formula, space group, case, method, remark, result, measured
trigonal La₂Au₆Tl, P3̄m1, at the lattice parameters of La₂Au₆Al, HSE06, -, bulk modulus K 116 GPa, -
tetragonal Fe₂Co₅Zn, I4/mmm, -, MACE-MPA-0 (machine-learned potential), without LO-TO splitting, ω_max(Γ) 253 cm-1, -
V6GaFe, Pm-3, -, LDA, doubtful: it includes the strain energy of another functional's geometry, enthalpy of formation -0.2 eV/atom, -
monoclinic CO₂, C2/c, external pressure of 6 GPa, r2SCAN+D3(BJ), -, volume per atom 11 Å3/atom, "CO2 (Pa-3) at ambient pressure: volume = 14.82 Å³/atom (150 K, diffraction)"
NaCrS2, P-3m1, -, r2SCAN-L, -, enthalpy of formation -1.2 eV/atom, -
orthorhombic Ba₂AgAuIn, Imm2, uniaxial strain ε = +2.4% along [010], r2SCAN, doubtful, minimum distance from Ag to its nearest neighbors 2.949 angstrom; maximum first-shell bond length around silver 2.956 angstrom, -
trigonal Ti₂Ni₄ZnAl, P3̄m1, -3.6% axial strain along [11̄00] at fixed cross-section, PBEsol, -, calculated electronic band gap 0.0 eV, -
hexagonal Pd₂Sn₃, P6₃/mmc, biaxially strained by -1.5% in the (101̄0) plane, SevenNet-l3i5 (machine-learned potential), -, "elastic strain energy 2.161 meV/atom; average in-plane normal stress (+ tensile, − compressive) -1.024 GPa", -